First-principles data

Crystal	Space group	Case	Functional	Volume [Å³/atom]	measured
monoclinic Ag$_2$ZnSiO$_4$	Pc, no. 7	-1.6% equibiaxial strain in (001)	r2SCAN	13	unstrained Ag2ZnSiO4 (Pc): volume 12.98 Å³/atom (diffraction)
tetragonal Y$_2$SeO$_6$	I$\bar{4}$2m, no. 121	-	PET-MAD-S 1.6 (machine-learned potential)	13	-
orthorhombic BaSe$_2$Mo$_2$O$_{11}$	Cmc2$_1$, no. 36	-	PBEsol	15	-
Au3In	I4/mmm	-	r2SCAN	18	Au3In (Pmmn): volume 17.98 Å³/atom (diffraction)
hexagonal K$_2$AgAuS$_2$	P$\bar{6}$m2, no. 187	-	HSE06	25	-
tetragonal Ag$_2$Cu$_2$O$_3$	I4$_1$/amd, no. 141	-	r2SCAN	13	volume 13.22 Å³/atom (diffraction)
MgC2	C2/m	-	r2SCAN	12	-
monoclinic BaO$_6$Br$_2$	C2/c, no. 15	-	AM05	17	volume 17.99 Å³/atom (diffraction)